formula, space group, system, theory, remark, result, measured
Cd3SnSeTe3, R3m, -, HSE06, without LO-TO splitting, highest-frequency Γ mode without LO–TO splitting 159 cm⁻¹, -
potassium platinum arsenide K2PtAs2, Cmcm, -, HSE06, without LO-TO splitting, highest-frequency Γ mode without LO–TO splitting 297 cm⁻¹, -
copper cadmium gallium sulfide CuCd2GaS4, I-4, -, PET-OMAD-S (machine-learned potential), -, atomic volume 21 Å3/atom, -
SbSe2S3F, P1, -, rVV10, doubtful, electron effective mass 1.01 m0, -
magnesium copper indium sulfide MgCu2In2S5, Cm, "(010) biaxial strain, ε = +1.5%", PET-OMAD-S+D3(BJ) (machine-learned potential), -, softest optical mode frequency at q = 0 (negative if unstable) 42.80 cm⁻¹, -
ZnAlAsS, R3m, -, PBEsol, without LO-TO splitting, highest-frequency Γ mode without LO–TO splitting 407 cm⁻¹, -
CsNO3, Pmmn, -, HSE06, -, calculated VBM–CBM gap 5.3 eV, -
ZnIn2ZrN4, I-4, -, PBEsol0, without LO-TO splitting, highest-frequency Γ mode without LO–TO splitting 712 cm⁻¹, -
Cu2HgSnTe2Se2, Fmm2, -, optPBE-vdW, -, formation energy per atom -0.2 eV per atom, -
scandium indium gallium nitride ScInGa2N4, R-3m, "(0001) biaxial strain, ε = +1.2%", HSE06, -, calculated smallest valence-to-conduction band gap at the same k-point 2.923 eV, -
tin lead silicide Sn3Pb2Si3, P3m1, "(10-10) biaxial strain, ε = +0.5%", PBEsol, -, softest optical mode frequency at q = 0 (negative if unstable) 28.85 cm⁻¹, -
Ta-Nb-V compound Ta2NbV3, R-3m, -, PBEsol, -, atomic volume 15 Å3/atom, -
CuInGeS4, I-4, -, PET-OMat-S (machine-learned potential), -, atomic volume 23 Å3/atom, -
platinum silicide PtSi, P4/nmm, -, PET-OMAD-S (machine-learned potential), without LO-TO splitting, highest-frequency Γ mode without LO–TO splitting 379 cm⁻¹, -
Sc2CuAgSn2S6, Cm, "uniaxially strained by +2% along [100], zero transverse strain", PBEsol, doubtful, static dielectric constant 37, -
Sn2HfGeAs4, Cm, -, r2SCAN+D3(BJ), -, harmonic mean of the directional hole effective masses 0.647 m0, -
titanium arsenide TiAs, P6_3/mmc, under 2.5 GPa pressure, r2SCAN, -, a-axis lattice constant 3.616 Å; cell length c 11.97 Å; crystal density 6.016 g/cm3; nearest-neighbor distance averaged over all atoms 2.544 Å; smallest first-neighbour distance of titanium 2.517 Å; largest Ti–ligand distance in the first coordination shell 2.622 Å, "TiAs (P63/mmc) at ambient pressure: a = 3.64, c = 12.06 Å (powder)"
La-In compound LaIn, Cmcm, -, MACE-MPA-0 (machine-learned potential), -, atomic volume 33 Å3/atom, -
CsRbTlInO4, P2/m, -, PBEsol, doubtful, harmonic mean of the directional hole effective masses 1.191 m0, -
Pb2In2O5, P4/mmm, on the lattice of Ba2In2O5, HSE06, without LO-TO splitting, highest-frequency Γ mode without LO–TO splitting 664 cm⁻¹, -
Sr2AgAs, R-3m, -, PBEsol, -, atomic volume 33 Å3/atom, -
Ta-Nb-Rh-In compound Ta3NbRh4In2, Amm2, "under biaxial strain of +1.6% in the (010) plane, other dimensions fixed", HSE06, -, density of states N(E) averaged over approximately E_F ± 0.2 eV 0.413 states/eV per atom; energy difference ΔE with respect to the unstrained lattice 10.54 meV/atom; ⟨σ_∥⟩ (tension positive) 5.996 GPa, -
Si, P2_1/m, under 2 GPa pressure, rVV10, -, atomic volume 21 Å3/atom, Si (Fd-3m) at ambient pressure: volume = 20.02 Å³/atom (diffraction)
Fe-Ni compound FeNi4, I4/m, -, PBEsol, -, a-axis lattice constant 5.502 Å; cell length c 3.484 Å; crystal density 9.150 g/cm3; nearest-neighbor distance averaged over all atoms 2.456 Å, "Fe0.2Ni0.8 (alloy, fcc, Fm-3m): density = 8.65 g/cm³ (298 K)"